DFT results

SrPbTi2O6 [#123], -1% biaxial strain in the (001) plane by PBEsol (remark: doubtful) -> electron band mass 0.58 m₀
4H-SiC, +2% biaxial strain in the (0001) plane by GLLB-SC (remark: doubtful: the result may have an error that comes from the set-up or the analysis) -> electron band mass 0.36 m₀ [measured: unstrained SiC (4H, P63mc): electron mass 0.36 m_e (conductivity)]
La3AlO6 [#8] by PBE -> electron band mass 0.70 m₀
alpha-Ga2O3, +3% biaxial strain in the (0001) plane by LDA -> electron band mass 0.20 m₀ [measured: Ga2O3 (alpha (corundum, rhombohedral), R-3c): electron mass 0.297 m_e (film, in the basal plane, infrared ellipsometry)]
CuBiSCl2 [#63], +2% uniaxial strain along [100], other dimensions held by PBE+D3(BJ) -> electron band mass 0.41 m₀
Na3VO4 [#121], on the lattice of Ag3VO4 by r²SCAN -> electron band mass 2.61 m₀
defect chalcopyrite CdGa2Te4 [I-4] by PBEsol (remark: doubtful) -> electron band mass 0.11 m₀
W4Se7Te [#156] by PBE+D3(BJ) -> electron band mass 0.48 m₀
MgCdZn2O4 [#6], -1% uniaxial strain along [001] by LDA -> electron band mass 0.17 m₀
Cd3HgSTe3 [#6] by r²SCAN (remark: doubtful: the gap is so narrow that the bands may be inverted) -> electron band mass 0.05 m₀
Hf2ZrSi3N8 [#1], +2% biaxial strain in the (010) plane, other dimensions held by optB88-vdW (remark: doubtful) -> electron band mass 1.14 m₀
In2Ge2O5 [P-3m1] by rev-vdW-DF2 -> electron band mass 0.18 m₀
WMo3S6Se2 [P-6m2], +2.25% uniaxial strain along [11-20] by GFN1-xTB (tight binding) -> electron band mass 0.80 m₀
CdZn3Se4 [#215] by LDA -> electron band mass 0.07 m₀
Sr2TiGeO6 [#225] by PBE (remark: doubtful) -> electron band mass 1.53 m₀
MgGeN2 [R-3m] by PBE+D3+SOC -> electron band mass 0.38 m₀
SnSiO4 [#65], +0.5% biaxial strain in the (010) plane by r2SCAN+rVV10 -> electron band mass 0.29 m₀
Ga2TeSe [#160] by r2SCAN+D3(BJ) -> electron band mass 0.15 m₀
Mg3CdZn4O8 [#6], +2% uniaxial strain along [001] by PBEsol+D3(BJ) -> electron band mass 0.20 m₀
CuAlCl4 [P2/m], +1.2% uniaxial strain along [100] by PBE+D4 -> electron band mass 0.48 m₀
CdHgZn2Te4 [#160], +2.25% biaxial strain in the (0001) plane by PBEsol (remark: doubtful: the gap is so narrow that the bands may be inverted) -> electron band mass 0.02 m₀
In4Al2P5As [#25] by r²SCAN -> electron band mass 0.13 m₀
ScInAlGaO6 [#146], -2.25% biaxial strain in the (0001) plane, other dimensions held by vdW-DF -> electron band mass 0.38 m₀
CdInAlO4 [#160], +2% uniaxial strain along [0001] by PBE+D3 (remark: doubtful: the differences between the cells may be largely numerical noise or rounding) -> electron band mass 0.20 m₀